Within HSE06@PBE, a (101̄0)-oriented surface of wurtzite indium phosphide in P6₃mc, no. 186 (3.6 Å slab) is found to have a calculated band gap E_g of 2.5 eV. In experiments on InP (P63mc), the band gap is 1.42 eV (nanostructure, 300 K, photoluminescence).
Within PBE, alpha-titanium trichloride is found to have a calculated band gap E_g of 0.0 eV.
A (112̄0)-oriented surface of rubidium hexafluoroantimonate in R3̄, no. 148 (15.5 Å slab) was studied in HSEsol, where its calculated band gap E_g equals 7.5 eV.
A slab cut parallel to the (101) plane of bismuth oxytelluride (~8 Å thick, indexed on the ordered crystal's axes, outermost Bi replaced by Sb) was studied in HSEsol, where its calculated band gap E_g equals 1.4 eV.